Formula & Symmetry & System & experimental value & Functional & Result \\
\hline
Mn2HfTiO6 & R3, no. 146 & +1% biaxial strain in the (0001) plane & - & DFT-LDA & unit-cell parameter a 5.177 Å; lattice parameter c 13.82 Å; calculated density 6.713 g/cc; average nearest-neighbor distance 1.976 Å; minimum distance from O to its nearest neighbors 1.915 Å; maximum first-shell O–neighbour separation r_max 2.239 Å \\
TiSn2S4Se2 & P-3m1, no. 164 & -1.6% biaxial strain in the (0001) plane & - & PBE+D3(BJ) & unit-cell parameter a 3.579 Å; lattice parameter c 17.60 Å; calculated density 4.860 g/cc; average nearest-neighbor distance 2.550 Å; minimum distance from Sn to its nearest neighbors 2.561 Å; maximum first-shell Sn–neighbour separation r_max 2.662 Å \\
InGaPAs & Cm, no. 8 & - & - & DFT (PBEsol) & unit-cell parameter a 21.23 Å; b 4.076 Å; lattice parameter c 7.065 Å; calculated density 5.019 g/cc; average nearest-neighbor distance 2.435 Å; ∠(a, c) of the conventional cell 109.4 ° \\
Pb5CdTe6 & C2/m, no. 12 & -2% uniaxial strain along [100] & - & DFT (PBEsol) & unit-cell parameter a 7.641 Å; b 13.58 Å; lattice parameter c 7.887 Å; calculated density 8.245 g/cc; average nearest-neighbor distance 3.106 Å; minimum distance from Cd to its nearest neighbors 3.053 Å \\
Hf3Ti5Si8 & Pm, no. 6 & +1.5% biaxial strain in the (001) plane & - & DFT (PBE) & unit-cell parameter a 6.800 Å; b 3.759 Å; lattice parameter c 10.12 Å; calculated density 6.417 g/cc; average nearest-neighbor distance 2.537 Å; minimum distance from Ti to its nearest neighbors 2.549 Å \\
Nb3Mo3PtAl & Pmm2, no. 25 & - & - & DFT (PBEsol) & unit-cell parameter a 5.030 Å; b 5.050 Å; lattice parameter c 5.012 Å; calculated density 10.29 g/cc; average nearest-neighbor distance 2.578 Å; minimum distance from Mo to its nearest neighbors 2.498 Å \\
Sc5In3N8 & Pmm2 & +1.6% uniaxial strain along [010] & - & DFT (PBE) & unit-cell parameter a 3.247 Å; b 9.342 Å; lattice parameter c 6.432 Å; calculated density 5.799 g/cc; average nearest-neighbor distance 2.259 Å; minimum distance from N to its nearest neighbors 2.211 Å \\
MgAg & R-3m, no. 166 & -1.5% biaxial strain in the (0001) plane & unstrained MgAg (beta', Pm-3m): density 6.07 g/cm³ (single crystal, 200 K) & DFT-LDA & unit-cell parameter a 2.937 Å; lattice parameter c 13.65 Å; calculated density 6.455 g/cc; average nearest-neighbor distance 2.838 Å; minimum distance from Ag to its nearest neighbors 2.838 Å; maximum first-shell Ag–neighbour separation r_max 2.937 Å \\
CsCl-type nickel monoaluminide & - & -0.75% biaxial strain in the (111) plane & unstrained NiAl (CsCl type, Pm-3m): a = 2.89 Å (phase in Cr-NiAl eutectic); unstrained NiAl (Pm-3m): density 5.86 g/cm³ & DFT (PBE) & unit-cell parameter a 2.881 Å; calculated density 5.949 g/cc; average nearest-neighbor distance 2.489 Å; minimum distance from Ni to its nearest neighbors 2.489 Å; maximum first-shell Ni–neighbour separation r_max 2.514 Å; strain perpendicular to the (111) plane 0.373 % \\
silver indium sulfide (AgInS2) & Fdd2, no. 43 & - & AgInS2 (chalcopyrite, I-42d): density 5 g/cm³ (X-ray) & DFT (r2SCAN) & unit-cell parameter a 8.332 Å; b 8.333 Å; lattice parameter c 11.33 Å; calculated density 4.842 g/cc; average nearest-neighbor distance 2.500 Å \\
MnFe5 & P-3m1 & - & - & DFT (PBEsol) & unit-cell parameter a 3.933 Å; lattice parameter c 4.817 Å; calculated density 8.598 g/cc; average nearest-neighbor distance 2.402 Å; minimum distance from Mn to its nearest neighbors 2.408 Å; maximum first-shell Mn–neighbour separation r_max 2.408 Å \\
Mg7Ni8Al3 & C2/m, no. 12 & - & - & DFT (PBE) & unit-cell parameter a 8.647 Å; b 5.066 Å; lattice parameter c 11.90 Å; ∠(a, c) of the conventional cell 91.80 ° \\
beta-Nb2N & P-31m & -3.6% biaxial strain in the (0001) plane & unstrained Nb2N (hexagonal, P63/mmc): density 8.31 g/cm³ (theoretical density); unstrained Nb2N (β, P-31m): a = 5.267, c = 4.988 Å & DFT-LDA & unit-cell parameter a 5.048 Å; lattice parameter c 5.089 Å; calculated density 8.865 g/cc; average nearest-neighbor distance 2.108 Å; minimum distance from N to its nearest neighbors 2.106 Å; maximum first-shell N–neighbour separation r_max 2.114 Å \\
CrB-type NdGa & - & - & a = 4.435, b = 11.23, c = 4.182 Å (diffraction, on the paper's own axes) & DFT (PBE) & unit-cell parameter a 4.542 Å; b 11.32 Å; lattice parameter c 4.189 Å; calculated density 6.601 g/cc; average nearest-neighbor distance 2.911 Å; minimum distance from Ga to its nearest neighbors 2.632 Å \\
Co2Ag3Cu11 & P3m1, no. 156 & - & - & DFT-LDA & unit-cell parameter a 2.580 Å; lattice parameter c 33.17 Å; calculated density 9.903 g/cc; average nearest-neighbor distance 2.497 Å \\
SnGe5C2 & P3m1 & - & - & r2SCAN+rVV10 & unit-cell parameter a 3.819 Å; lattice parameter c 12.48 Å; calculated density 5.327 g/cc; average nearest-neighbor distance 2.194 Å \\
Nd6RuFe6In16 & I4/mmm & - & - & DFT (PBE) & unit-cell parameter a 9.715 Å; lattice parameter c 13.78 Å \\
LaVNbO6 & C2 & - & - & PBE+U & unit-cell parameter a 11.27 Å; b 8.909 Å; lattice parameter c 5.320 Å; ∠(a, c) of the conventional cell 115.0 ° \\
alpha-cristobalite SiO2 & P41212 & - & a = 4.969, c = 6.925 Å (α-cristobalite), density 2.26 g/cm³ (cristobalite, X-ray density, phase in fly ash sintered at 1200 C, X-ray diffraction) & DFT (PBEsol) & unit-cell parameter a 5.046 Å; lattice parameter c 7.035 Å; calculated density 2.228 g/cc; average nearest-neighbor distance 1.620 Å; minimum distance from Si to its nearest neighbors 1.620 Å; maximum first-shell Si–neighbour separation r_max 1.620 Å \\
ZrPtSe4 & P-3m1 & - & - & PBE+D3(BJ) & unit-cell parameter a 3.729 Å; lattice parameter c 11.08 Å; calculated density 7.492 g/cc; average nearest-neighbor distance 2.602 Å \\
Hg2SeTe & R-3m, no. 166 & - & - & DFT (PBE) & unit-cell parameter a 4.218 Å; lattice parameter c 20.82 Å; calculated density 9.439 g/cc; average nearest-neighbor distance 2.962 Å; minimum distance from Se to its nearest neighbors 2.934 Å; maximum first-shell Se–neighbour separation r_max 2.934 Å \\
TaW2MoP4 & Cm, no. 8 & -0.8% biaxial strain in the (001) plane & - & DFT (PBEsol) & unit-cell parameter a 13.93 Å; b 3.195 Å; lattice parameter c 5.628 Å; calculated density 11.09 g/cc; average nearest-neighbor distance 2.435 Å; minimum distance from W to its nearest neighbors 2.435 Å \\
Cs2TeSe2 & Cmc21, no. 36 & +1.6% uniaxial strain along [010] & - & DFT (PBE) & unit-cell parameter a 8.162 Å; b 12.07 Å; lattice parameter c 8.418 Å; calculated density 4.418 g/cc; average nearest-neighbor distance 3.034 Å; minimum distance from Cs to its nearest neighbors 3.696 Å \\
PtCo3Si4 & Amm2, no. 38 & - & - & DFT (PBEsol) & unit-cell parameter a 3.431 Å; b 5.655 Å; lattice parameter c 9.689 Å; calculated density 8.554 g/cc; average nearest-neighbor distance 2.334 Å; minimum distance from Si to its nearest neighbors 2.302 Å \\
CsNaO8I2 & R-3m, no. 166 & - & - & DFT (PBEsol) & unit-cell parameter a 6.001 Å; lattice parameter c 21.20 Å; calculated density 4.051 g/cc \\
tin disulfide (SnS2) & Fd-3m, no. 227 & +0.8% uniaxial strain along [111] & unstrained SnS2 (berndtite, P-3m1): density 4.5 g/cm³ (synthetic) & DFT (PBEsol) & unit-cell parameter a 10.37 Å; calculated density 4.352 g/cc; average nearest-neighbor distance 2.573 Å; minimum distance from Sn to its nearest neighbors 2.570 Å; maximum first-shell Sn–neighbour separation r_max 2.578 Å; mean ε_trans -0.132 % \\
CaTi2GeO6 & Fm-3m, no. 225 & at 9 GPa & - & DFT (PBEsol) & unit-cell parameter a 7.576 Å; calculated density 4.650 g/cc; average nearest-neighbor distance 2.051 Å; minimum distance from Ge to its nearest neighbors 2.679 Å; maximum first-shell Ge–neighbour separation r_max 2.679 Å; change in cell volume -4.168 % \\
TaW3 & R-3m, no. 166 & - & - & DFT (PBEsol) & unit-cell parameter a 5.557 Å; lattice parameter c 22.28 Å; calculated density 18.38 g/cc; average nearest-neighbor distance 2.770 Å \\
Pb2BiVO6 & Pmm2 & - & - & DFT (PBEsol) & unit-cell parameter a 3.791 Å; b 7.615 Å; lattice parameter c 5.533 Å; calculated density 8.008 g/cc; average nearest-neighbor distance 2.017 Å \\
monoclinic Nb6C5 & C2/m, no. 12 & +2.4% uniaxial strain along [100] & Nb6C5 (C2/m): a = 5.447, b = 9.435, c = 5.447 Å (diffraction, on the paper's own axes) & DFT (PBE) & unit-cell parameter a 5.627 Å; b 9.445 Å; lattice parameter c 5.463 Å; calculated density 7.519 g/cc; average nearest-neighbor distance 2.147 Å; minimum distance from C to its nearest neighbors 2.123 Å \\
Bi2Pd & I4/mmm & - & a = 3.362, c = 12.983 Å (β), density 11.87 g/cm³ (β, X-ray density) & PBE+D3(BJ) & unit-cell parameter a 3.368 Å; lattice parameter c 12.70 Å; calculated density 12.08 g/cc; average nearest-neighbor distance 2.970 Å \\
Ta3CN2 & Amm2, no. 38 & - & - & DFT (PBEsol) & unit-cell parameter a 2.912 Å; b 9.153 Å; lattice parameter c 5.170 Å; calculated density 14.05 g/cc; average nearest-neighbor distance 2.087 Å; minimum distance from C to its nearest neighbors 2.074 Å \\